First-principles data

Compound & Space group & System & observed & Method & Remark & Result \\
\hline
RhRuLaAs$_{2}$ & No. 119 & - & - & PET-MAD-S 1.6 (machine-learned potential) & - & average volume per atom 19 A^3/atom \\
C54 Al$_{2}$Ru & - & - & - & DFT (LDA) & without LO-TO splitting & highest optical phonon frequency at Γ 475 cm^-1 \\
Al$_{2}$HfSc$_{3}$C$_{2}$ & No. 156 & - & - & DFT (PBEsol) & without LO-TO splitting & highest optical phonon frequency at Γ 548 cm^-1 \\
InMg$_{2}$NaSe$_{2}$S$_{2}$ & No. 42 & - & - & vdW-DF3-opt2 & - & B$_{0}$ 42 GPa \\
RuLuNaH$_{6}$ & No. 216 & - & - & DFT (r2SCAN) & - & theoretical band gap 3.0 eV \\
NiAlW$_{2}$ & No. 25 & with the lattice vectors of W$_{2}$IrNi & - & hybrid DFT (HSE06) & - & theoretical band gap 0.0 eV \\
hexagonal close-packed Al & - & under +3.6% shear between [1-100] and [0001] & - & EAM (force field) & - & ΔE vs. the undeformed cell 1.643 meV per atom; τ$_{shear}$ 0.812 GPa \\
SrBa$_{2}$P$_{2}$O$_{6}$ & No. 12 & - & - & hybrid DFT (HSE06) & - & theoretical lowest direct bandgap 1.045 eV \\
Au3Ag3Al2 & P-62m & - & - & PET-OMAD-S (machine-learned potential) & - & lowest zone-center optical phonon frequency (negative if imaginary) 52.26 cm^-1 \\
Ag$_{3}$RuSc$_{4}$ & No. 123 & - & - & DFT (r2SCAN) & - & DOS within ~0.2 eV of E$_{F}$ 0.669 states/eV per atom \\
Zn2GeSiSb4 & I-4 & - & - & r2SCAN+D3(BJ) & - & theoretical band gap 0.4 eV \\
Zn$_{2}$PbSrO$_{2}$S$_{2}$ & No. 156 & - & - & mBEEF & doubtful: it includes the strain energy of another functional's geometry & heat of formation -1.5 eV atom⁻¹ \\
MgAl2F8 & C2/m & - & - & rVV10 & - & mass density 2.404 g/cc; mean nearest-neighbor separation 1.721 Å; cell length a 9.628 Å; b lattice parameter 5.518 Å; lattice constant c 5.988 Å; β (conventional cell) 90.58 degrees \\
Nb$_{2}$VC$_{2}$ & No. 71 & - & - & hybrid DFT (HSE06) & - & average volume per atom 12 A^3/atom \\
CrSc$_{2}$N$_{3}$ & No. 139 & - & - & r2SCAN+SOC & not the ground state & theoretical band gap 0.0 eV \\
BaSi2 & P6/mmm & -1% uniaxial strain along [11-20] & BaSi2 (orthorhombic, Pnma): highest zone-centre phonon = 486 cm⁻¹ (film, Raman microscopy) & MACE-MPA-0 (machine-learned potential) & without LO-TO splitting & highest optical phonon frequency at Γ 314 cm^-1 \\
Ag$_{3}$CdPt$_{6}$ & No. 6 & - & - & PET-MAD-S 1.6 (machine-learned potential) & - & average volume per atom 16 A^3/atom \\
Ru$_{5}$Ti$_{3}$ & No. 187 & - & - & DFT (PBEsol) & without LO-TO splitting & highest optical phonon frequency at Γ 276 cm^-1 \\
InS & Pnnm & +0.8% biaxial strain in the (001) plane & unstrained InS (Pnnm): volume = 23.29 Å³/atom (diffraction) & PET-MAD-S 1.6+D3(BJ) (machine-learned potential) & - & average volume per atom 24 A^3/atom \\
RhIr$_{3}$P$_{4}$S$_{4}$ & No. 146 & - & - & hybrid DFT (HSE06) & - & theoretical band gap 2.7 eV \\
Zn$_{3}$Pt$_{2}$Sr & No. 191 & - & - & TM & - & DOS within ~0.2 eV of E$_{F}$ 0.351 states/eV per atom \\
Cu$_{8}$Ru & No. 139 & - & - & hybrid DFT (HSE06) & - & theoretical band gap 0.0 eV \\
SnSi$_{7}$ & No. 160 & - & - & GFN1-xTB (tight binding) & doubtful: the gap is so narrow that the bands may be crossed or inverted & theoretical lowest direct bandgap 0.568 eV \\
Nb$_{2}$Hf$_{2}$CN$_{3}$ & No. 65 & - & - & DFT (PBEsol) & - & DOS within ~0.2 eV of E$_{F}$ 0.344 states/eV per atom; G$_{H}$ 168.0 GPa; E$_{Hill}$ 421.7 GPa; Poisson's ratio (Voigt–Reuss–Hill average) 0.255; polycrystalline P-wave velocity 6.786 km/s; aggregate shear-wave velocity V$_{S}$ 3.890 km/s \\
Rb$_{2}$GeF$_{4}$Br$_{2}$ & No. 139 & (100) in-plane biaxial strain of +0.75% & - & hybrid DFT (HSE06) & - & theoretical lowest direct bandgap 5.426 eV \\
Mg5TiSn2 & C222 & - & - & hybrid DFT (HSE06) & - & DOS within ~0.2 eV of E$_{F}$ 0.400 states/eV per atom; degree of spin polarisation around E$_{F}$ -4.80 %; maximum site-projected spin moment 1.485 μ_B \\
K2SnSe3 & P-1 & -1.5% biaxial strain in the (001) plane & - & RS-DDH & - & theoretical lowest direct bandgap 3.221 eV \\
Ni$_{3}$SbSn$_{2}$ & No. 191 & - & - & DFT (LDA) & - & average volume per atom 16 A^3/atom \\
AlCuY$_{2}$ & No. 225 & - & - & DFT (LDA) & - & lowest zone-center optical phonon frequency (negative if imaginary) 59.81 cm^-1 \\
β-HfBaP$_{2}$O$_{8}$ & - & - & - & r2SCAN+D3(BJ) & - & static k value 11 \\
YTaSbO & P4/nmm & - & - & WC & - & DOS within ~0.2 eV of E$_{F}$ 0.555 states/eV per atom \\
Ga$_{2}$PSb & No. 160 & (0001) in-plane biaxial strain of +2.4% & - & DFT (PBEsol) & - & average volume per atom 25 A^3/atom \\